Calculated properties

Task: estimate the r²SCAN+rVV10 result for CsBaP (space group Pbcn).
Answer: volume 37.9 Å³/atom

Task: estimate the r²SCAN+rVV10 result for Ag2 Cd1 S1 Se3 Sn1 (space group Cm).
Answer: volume 26.6 Å³/atom

Q: What does HSE06 hybrid DFT give for the zirconium niobium nitride Zr3Nb2N6 (space group P63/mmc)?
A: The volume is 11.8 Å³/atom.

Q: What does r2SCAN meta-GGA give for ZnGeN2 (space group Pmc21)?
A: The volume is 11.4 Å³/atom.
As measured, ZnGeN2 (Pna21) has a volume of 11.40 Å³/atom (diffraction).

Task: estimate the r²SCAN+U result for the silver copper oxide Ag2CuO4 (space group P21/c).
Answer: volume 11.9 Å³/atom

Q: What does r²SCAN+rVV10 give for MoSi2-type Hf2Cu (space group I4/mmm)?
A: The volume is 18.3 Å³/atom.
In experiments on it, the volume is 18.64 Å³/atom (diffraction).

Task: estimate the r2SCAN meta-GGA result for ordered MgSn0.5Ge0.5P2 (space group I-4).
Answer: volume 23.5 Å³/atom

Q: What does r²SCAN+rVV10 give for ZnIn6As4Se4 (space group F-43m)?
A: The volume is 27.9 Å³/atom.

Task: estimate the r²SCAN+D4 result for Br1 H1 (space group Pnma).
Answer: volume 22.6 Å³/atom
In the lab, Br1 H1 (Cmc21) shows a volume of 23.36 Å³/atom (diffraction).

Task: estimate the r2SCAN meta-GGA result for the zinc titanium nitride ZnTiN2 (space group I-42d).
Answer: volume 11.9 Å³/atom

Task: estimate the r2SCAN meta-GGA result for W2IrAl2 (space group I4/mmm).
Answer: volume 14.8 Å³/atom

Q: What does HSE06 hybrid DFT give for ordered Li3HfZr2.5Ti0.5Ni4In3Pb (space group Cm)?
A: The volume is 16.2 Å³/atom.

Task: estimate the r2SCAN meta-GGA result for TiNbO3N (space group P21).
Answer: volume 10.3 Å³/atom

Task: estimate the r²SCANh result for the zirconium tin nitride ZrSnN2 (space group R3m).
Answer: volume 16.6 Å³/atom

Task: estimate the r²SCAN+U result for the titanium oxide Ti2O3 (space group C2/c).
Answer: volume 10.9 Å³/atom
As measured, Ti2O3 (R-3c) has a volume of 10.44 Å³/atom (diffraction).

Q: What does r²SCAN+U give for the sodium copper oxide Na4Cu6O5 (space group P31c)?
A: The volume is 13.8 Å³/atom.

Q: What does r2SCAN meta-GGA give for CoBe4Al intermetallic (space group P-6m2)?
A: The volume is 8.9 Å³/atom.

Task: estimate the r2SCAN meta-GGA result for the bismuth tantalum oxide Bi2Ta8O7 (space group I4/mmm).
Answer: volume 16.2 Å³/atom

Task: estimate the r2SCAN meta-GGA result for the barium strontium hafnium nitride BaSr2Hf6N9 (space group P63/mmc).
Answer: volume 13.5 Å³/atom

Task: estimate the r2SCAN meta-GGA result for B3 O12 Pa1 Ta2 (space group Fddd).
Answer: volume 9.5 Å³/atom

Q: What does HSE06 hybrid DFT give for ordered Sr2AlTa0.375Nb0.625O6 (space group R-3m)?
A: The volume is 11.7 Å³/atom.

Q: What does r2SCAN meta-GGA give for Y3InN2 (space group P63/mmc)?
A: The volume is 18.9 Å³/atom.

Task: estimate the r2SCAN meta-GGA result for Ge1 N4 Si2 (space group Fd-3m).
Answer: volume 8.8 Å³/atom

Task: estimate the r²SCAN+D4 result for Zr2CBr2 MXene.
Answer: volume 20.3 Å³/atom